Calculated properties

formula, space group, system, theory, remark, result, experiment
CuCo, P-6m2, "(11-20) surface plane, slab thickness = 5.0 Å", optB86b-vdW, doubtful: it includes the strain energy of another functional's geometry, specific surface energy 2.28 J m⁻², -
In2Ga2Se3Te, P3m1, "Ge substituting for Ga (site 1 of 2), under -3% of biaxial strain in the (0001) plane (on the ordered crystal's own axes), 25% Ge", PBE+D3(BJ), -, cell length a 3.849 Å; c 16.73 Å; average of the 4 shortest interatomic distances from the doping site 2.745 Å; change in average atomic volume -0.397 %, -
Ga2AlNP2, Cm, "(010) surface, 7.3 Å film", rSCAN, -, calculated min. direct gap 2.133 eV, -
NbTi3C2, Imm2, "Ta substituting for Ti (site 2 of 3), 8.33% Ta-doped", PBEsol, -, electronic density of states near the Fermi level (within about 0.4 eV) 0.632 states/eV per atom, -
MgCd2O3, P-3m1, "neutral O vacancy (next to 3 Cd and 3 Mg), 24-atom cell", revPBE+D3(BJ), -, calculated largest eigenvalue gap in the neighborhood of the Fermi level 0.233 eV; calculated E_gap (HOMO-LUMO) 0.233 eV, -
Pt2CoSi6, Immm, -, PBE, doubtful: it includes the strain energy of another functional's geometry, enthalpy of formation -0.47 eV atom⁻¹, -
scheelite-type silver pertechnetate, -, -, MACE-MPA-0 (machine-learned potential), -, mean atomic volume 15.1 Å³ per atom, "volume 13.84 Å³/atom (100 K, diffraction)"
tantalum pentoxide (Ta2O5), Pmmn, "(0 1 0) surface plane, slab thickness = 19.5 Å", PBE, -, conduction band minimum below the vacuum level 4.49 eV, Ta2O5 (phase not stated): electron affinity 3.2 eV
C16 CuAl2, -, "Fe substituting for Cu, on 1 of 8 sublattice sites", PBEsol, -, cell length a 5.997 Å; c 4.787 Å; average of the 10 shortest interatomic distances from the doping site 2.470 Å; change in average atomic volume -0.898 %, -
orthorhombic lead fluoride, -, "(0 0 1) surface plane, slab thickness = 15.7 Å", AM05, -, ionisation energy 6.27 eV, -
cesium silver bismuth bromide double perovskite, -, "K substituting for Ag, on 1 of 4 sublattice sites", PBEsol, -, cell length a 11.33 Å; average of the 6 shortest interatomic distances from the doping site 2.906 Å; change in average atomic volume 3.719 %, -
2H beta-gallium selenide, -, "I substituting for Se, doped at 1 in 16, biaxially strained by +2.4% in the (0001) plane", PBEsol+D3(BJ), doubtful: it includes the strain energy of another functional's geometry, substitutional energy 0.57 eV, -
SnZrS2Se2, -, free-standing 2D crystal, PBE, "doubtful: the k-mesh, or the interpolation on it, may be too coarse", electron work function 5.95 eV, -
PbGe4C5, R3m, -, PBEsol, -, conduction-band effective mass 0.35 m_0, -
ordered CoAs0.5Sb0.5, Cm, -, PBEsol, -, enthalpy of formation -0.25 eV atom⁻¹, -
ZrSeTe, -, "Y substituting for Zr in a sheet, 8.33% Y", PBE+SOC, -, electron work function 4.99 eV, -
HfTaSe4, P-6m2, "I substituting for Se (next to 3 Hf), on 1 of 16 sublattice sites", PET-MAD-S 1.6 (machine-learned potential), doubtful: it includes the strain energy of another functional's geometry, substitutional energy 0.18 eV, -
PdPtSi2, Pmn2_1, "neutral O at an interstitial site, 32-atom host supercell", LDA, -, electronic density of states near the Fermi level (within about 0.4 eV) 0.248 states/eV per atom, -
Bi2PbTe4, R3m, -, rev-vdW-DF2, -, enthalpy of formation -0.25 eV atom⁻¹, Bi2PbTe4 (R-3m): formation enthalpy -168.5 kJ/mol (298 K)
cubic silver oxide, Pn-3m, -, MACE-MPA-0 (machine-learned potential), -, polycrystalline longitudinal sound velocity 3.098 km/s; S-wave velocity of the polycrystalline material 0.717 km/s; θ_D from the mean sound velocity 91.68 K, Debye temperature 90 K
gallium(III) telluride (Ga2Te3), Cc, "(0 1 0) surface plane, slab thickness = 19.3 Å", PBEsol+D3, -, conduction band minimum below the vacuum level 4.36 eV, -
LiC6, Cmmm, "N substituting for C, on 1 of 24 sublattice sites", PBE+D3, doubtful: it includes the strain energy of another functional's geometry, substitutional energy 1.34 eV, -
In2SrSbP, P6_3mc, -, PBE, -, cell length a 4.386 Å; c 18.61 Å; volumetric mass density 5.032 g cm⁻³; average nearest-neighbor distance 2.863 Å; smallest interatomic separation 2.764 Å, -
ordered Mg0.2Zn0.8Te, R3m, -, PBE, -, mean atomic volume 30.5 Å³ per atom, -
AgTi2, I4/mmm, "(0 0 1) surface plane, slab thickness = 5.9 Å", LDA (VWN), doubtful: it includes the strain energy of another functional's geometry, specific surface energy 3.01 J m⁻², -
Bi2PdPtY2, R3m, -, PBEsol, without LO-TO splitting, maximum zone-center phonon frequency (no LO-TO splitting) 180 cm^-1, -
L11 CuNi, R-3m, "(10-10) surface plane, slab thickness = 5.0 Å", EAM (force field), -, specific surface energy 1.83 J m⁻², -
chalcopyrite CuGaSe2, I-42d, "As substituting for Se, under +1.2% of biaxial strain in the (001) plane, 6.25% As", PBEsol, -, calculated E_gap (HOMO-LUMO) 0.000 eV, -
ordered Sn0.1Si0.4Ge0.5, I-4m2, "neutral F at an interstitial site, pure-element reservoirs, 30-atom supercell", r2SCAN+rVV10, -, defect formation enthalpy ΔH_f -1.87 eV, -
HfTiO4, I-4m2, "neutral Ti vacancy, 30-atom cell, from the pure elements", r2SCAN, -, defect formation enthalpy ΔH_f 17.20 eV, -
ordered Ge0.5Si0.5O2, C222_1, "(1 1 0) surface plane, slab thickness = 5.1 Å", PBE+D3, doubtful: it includes the strain energy of another functional's geometry, specific surface energy 0.64 J m⁻², -
SnGe4Si, P3m1, "(11-20) surface, 6.1 Å film, hydrogen-capped", PBEsol, -, conduction band minimum below the vacuum level 3.45 eV, -